compound & symmetry & case & theory & result & expt. \\
\hline
Pb2CdZnO4 & I4mm, no. 107 & - & r2SCAN+rVV10 & calculated density 7.913 g/cc; mean nearest-neighbour distance 2.174 Å; lattice constant a 5.737 Å; c 25.10 Å; average distance from the Zn site to its 4 nearest neighbors 2.034 Å & - \\
AlCuCoTa & P4mm, no. 99 & - & PBE & calculated density 10.16 g/cc; mean nearest-neighbour distance 2.532 Å; lattice constant a 2.842 Å; c 6.688 Å; average distance from the Ta site to its 13 nearest neighbors 2.796 Å & - \\
Nb3C2 & P6_3/mmc, no. 194 & - & r2SCAN & calculated density 7.487 g/cc; mean nearest-neighbour distance 2.175 Å; lattice constant a 3.176 Å; c 15.37 Å; mean distance between the Nb site and its first-shell neighbors 2.211 Å & - \\
In2SeS & Pm, no. 6 & Pm atomic arrangement with 61% mixed pairs & PBE+D3(BJ) & calculated density 5.083 g/cc; mean nearest-neighbour distance 2.569 Å; lattice constant a 6.847 Å; cell parameter along the b axis 3.957 Å; c 16.58 Å; conventional unit cell angle β 97.85 deg & - \\
Cd2KRbF6 & P4/mmm, no. 123 & - & PBEsol & calculated density 4.538 g/cc; mean nearest-neighbour distance 2.375 Å; lattice constant a 4.393 Å; c 8.785 Å; average distance from the Cd site to its 6 nearest neighbors 2.197 Å & - \\
TaWSe2Te2 & P3m1, no. 156 & - & PBE+D3(BJ) & calculated density 9.515 g/cc; mean nearest-neighbour distance 2.630 Å; lattice constant a 3.455 Å; c 13.13 Å; average distance from the Ta site to its 6 nearest neighbors 2.678 Å & - \\
PZT 50/50 & Pmm2, no. 25 & - & PBE & calculated density 7.541 g/cc; mean nearest-neighbour distance 2.042 Å; lattice constant a 4.030 Å; cell parameter along the b axis 7.977 Å; c 4.449 Å; average distance from the Zr site to its 6 nearest neighbors 2.137 Å & - \\
Mg5CdSe6 & P3m1, no. 156 & - & PBEsol & calculated density 3.696 g/cc; mean nearest-neighbour distance 2.578 Å; lattice constant a 4.236 Å; c 20.47 Å; average distance from the Mg site to its 4 nearest neighbors 2.574 Å & - \\
Pb2Si3 & Cm & - & PBEsol & calculated density 6.102 g/cc; mean nearest-neighbour distance 2.498 Å; lattice constant a 21.99 Å; cell parameter along the b axis 4.241 Å; c 6.043 Å; conventional unit cell angle β 105.6 deg & - \\
Al4P3Bi & Amm2, no. 38 & - & PBE & calculated density 3.627 g/cc; mean nearest-neighbour distance 2.433 Å; lattice constant a 4.037 Å; cell parameter along the b axis 8.108 Å; c 11.46 Å; average distance from the Bi site to its 4 nearest neighbors 2.638 Å & - \\
ZrRbCsF6 & P3m1, no. 156 & - & PBEsol & calculated density 4.249 g/cc; mean nearest-neighbour distance 2.227 Å; lattice constant a 6.245 Å; c 4.901 Å; average distance from the Zr site to its 6 nearest neighbors 2.013 Å & - \\
Ag2ClI & Amm2, no. 38 & - & rVV10 & calculated density 6.209 g/cc; mean nearest-neighbour distance 2.916 Å; lattice constant a 4.088 Å; cell parameter along the b axis 3.977 Å; c 12.44 Å; mean distance between the Ag site and its first-shell neighbors 3.114 Å & - \\
Cs3NbO8 & I-42m & - & PBE & calculated density 4.269 g/cc; mean nearest-neighbour distance 1.926 Å; lattice constant a 7.511 Å; c 8.544 Å; mean distance between the Cs site and its first-shell neighbors 3.281 Å & a = 7.395 Å (powder X-ray diffraction) \\
MgSnO2 & P4mm, no. 99 & - & rVV10 & calculated density 4.010 g/cc; mean nearest-neighbour distance 2.071 Å; lattice constant a 3.900 Å; c 4.765 Å; average distance from the Mg site to its 4 nearest neighbors 2.013 Å & - \\
TaTiSi4 & F222, no. 22 & - & PBE & calculated density 6.546 g/cc; mean nearest-neighbour distance 2.550 Å; lattice constant a 4.814 Å; cell parameter along the b axis 8.328 Å; c 8.635 Å; average distance from the Ta site to its 10 nearest neighbors 2.706 Å & - \\
Sn2SSe & R-3m, no. 166 & - & PBEsol & calculated density 5.797 g/cc; mean nearest-neighbour distance 2.917 Å; lattice constant a 4.135 Å; c 80.90 Å; average distance from the Sn site to its 6 nearest neighbors 2.923 Å & - \\
LuI2 & Fm-3m, no. 225 & - & PBEsol & calculated density 7.235 g/cc; mean nearest-neighbour distance 3.173 Å; lattice constant a 7.329 Å; average distance from the I site to its 4 nearest neighbors 3.173 Å & - \\
CsCl-type HgLi & - & - & PBE & calculated density 9.296 g/cc; mean nearest-neighbour distance 2.888 Å; lattice constant a 3.334 Å; average distance from the Li site to its 8 nearest neighbors 2.888 Å & a = 3.315 Å (CsCl type) \\
FeB-type zirconium monosilicide & - & - & r2SCAN & calculated density 5.609 g/cc; mean nearest-neighbour distance 2.601 Å; lattice constant a 7.005 Å; cell parameter along the b axis 3.794 Å; c 5.315 Å; average distance from the Zr site to its 7 nearest neighbors 2.789 Å & density 5.56 g/cm³ (B27 orthorhombic), a = 6.968, b = 3.778, c = 5.291 Å (diffraction, on the paper's own axes) \\
BaCaLuAsO6 & P42/mmc & - & PBE & calculated density 6.623 g/cc; mean nearest-neighbour distance 2.093 Å; lattice constant a 5.710 Å; c 8.047 Å & - \\
InGaAsCl & P3m1 & - & rev-vdW-DF2 & calculated density 4.467 g/cc; mean nearest-neighbour distance 2.651 Å; lattice constant a 3.576 Å; c 19.80 Å; average distance from the As site to its 3 nearest neighbors 2.652 Å & - \\
Ge2ZrSnO6 & P4/mmm, no. 123 & - & LDA & calculated density 5.761 g/cc; mean nearest-neighbour distance 2.167 Å; lattice constant a 5.670 Å; c 4.045 Å; average distance from the Ge site to its 12 nearest neighbors 2.844 Å & - \\
GaAlSb2 & P-4m2, no. 115 & - & LDA & calculated density 5.029 g/cc; mean nearest-neighbour distance 2.629 Å; lattice constant a 4.300 Å; c 6.075 Å; average distance from the Sb site to its 4 nearest neighbors 2.632 Å & - \\
BiSbO2Te2 & Cmmm, no. 65 & - & PBE & calculated density 6.967 g/cc; mean nearest-neighbour distance 2.478 Å; lattice constant a 7.344 Å; cell parameter along the b axis 12.02 Å; c 3.336 Å; mean distance between the Te site and its first-shell neighbors 3.045 Å & - \\
titanium monoantimonide & P6_3/mmc, no. 194 & - & PBE & calculated density 6.452 g/cc; mean nearest-neighbour distance 2.774 Å; lattice constant a 3.973 Å; c 12.77 Å; average distance from the Sb site to its 6 nearest neighbors 2.796 Å & - \\
Zr4S3SeTe4 & P3m1 & - & rev-vdW-DF2 & calculated density 5.374 g/cc; mean nearest-neighbour distance 2.698 Å; lattice constant a 3.811 Å; c 25.81 Å; average distance from the Zr site to its 6 nearest neighbors 2.754 Å & - \\
AlB5P6 & P-62m, no. 189 & - & rVV10 & calculated density 2.057 g/cc; mean nearest-neighbour distance 1.906 Å; lattice constant a 5.797 Å; c 7.401 Å; mean distance between the P site and its first-shell neighbors 1.888 Å & - \\
In8CoY2 & P4/mmm, no. 123 & - & PBE & calculated density 7.397 g/cc; mean nearest-neighbour distance 3.012 Å; lattice constant a 4.607 Å; c 12.22 Å; mean distance between the In site and its first-shell neighbors 3.178 Å & - \\
rock-salt tin telluride & - & - & r2SCAN & calculated density 6.329 g/cc; mean nearest-neighbour distance 3.185 Å; lattice constant a 6.370 Å; average distance from the Sn site to its 6 nearest neighbors 3.185 Å & density 6.5 g/cm³, a = 6.327 Å (β, cubic) \\
In2BP2As & I-4m2, no. 119 & - & PBEsol & calculated density 5.013 g/cc; mean nearest-neighbour distance 2.332 Å; lattice constant a 3.791 Å; c 17.39 Å; average distance from the B site to its 4 nearest neighbors 2.144 Å & - \\
lithium bifluoride & R-3m, no. 166 & - & PBEsol & calculated density 2.269 g/cc; mean nearest-neighbour distance 1.361 Å; lattice constant a 2.976 Å; c 13.15 Å; average distance from the Li site to its 6 nearest neighbors 2.013 Å & density 2.22 g/cm³, a = 3.003, c = 13.186 Å (CsCl2I type) \\
NbFeCa2O6 & Pmm2, no. 25 & - & PBE & calculated density 4.318 g/cc; mean nearest-neighbour distance 2.023 Å; lattice constant a 3.877 Å; cell parameter along the b axis 8.000 Å; c 4.029 Å; average distance from the Ca site to its 12 nearest neighbors 2.803 Å & - \\